Computed values

Calculations on MgZnO2 in I41/amd with PBEsol yield a volume of 9.5 Å³/atom.
Calculations on LaRu3Ta2 in P4/mmm with PET-OMAD-S (machine-learned potential) yield a volume of 17.5 Å³/atom.
With MACE-MPA-0 (machine-learned potential), we obtain for N5TaW4 in Amm2 a volume of 10.0 Å³/atom.
With SevenNet-0+D3(BJ) (machine-learned potential), we obtain for AsClSe in P2_1/m (remark: doubtful: it relaxed to a cell whose proportions differ from the given one's by over 8%) a volume of 24.0 Å³/atom.
In the lab, unstrained Si2Y (P6/mmm) shows a volume of 17.71 Å³/atom (diffraction). Calculations on hexagonal Si2Y (+0.8% uniaxial deformation along [0001]) with HSE06 yield a volume of 18.9 Å³/atom.
With r2SCAN, we obtain for B2InZr2 in Cmmm a volume of 15.4 Å³/atom.
Calculations on GaInN2 in R3m ((0001) in-plane biaxial strain of +2%) with GFN1-xTB (tight binding) yield a volume of 15.3 Å³/atom.
With PET-MAD-S 1.6+D3(BJ) (machine-learned potential), we obtain for Al4As4InSb in R3m a volume of 24.9 Å³/atom.
With PBEsol, we obtain for As2BaNa4 in R-3m a volume of 26.5 Å³/atom.
With AM05, we obtain for Cr3Ta4 in P6/mmm a volume of 15.0 Å³/atom.
Calculations on Ge4SiSn7 in P3m1 ((0001) in-plane biaxial strain of +2.4%) with r2SCAN yield a volume of 30.8 Å³/atom.
With LDA, we obtain for AgAlCdMnO4 in I-4 a volume of 13.0 Å³/atom.
With r2SCAN, we obtain for scheelite SrWO4 in I41/a (+1.5% uniaxial strain along [110]) a volume of 14.8 Å³/atom.
With PBEsol, we obtain for Al2As3In2P in P-4m2 a volume of 24.8 Å³/atom.
Calculations on Al2In4PSb5 in P3m1 ((0001) in-plane biaxial strain of +3%) with PET-OMat-S (machine-learned potential) yield a volume of 34.1 Å³/atom.
With PET-OMAD-S (machine-learned potential), we obtain for B3 AlP ((111) in-plane biaxial strain of +3%) a volume of 21.4 Å³/atom.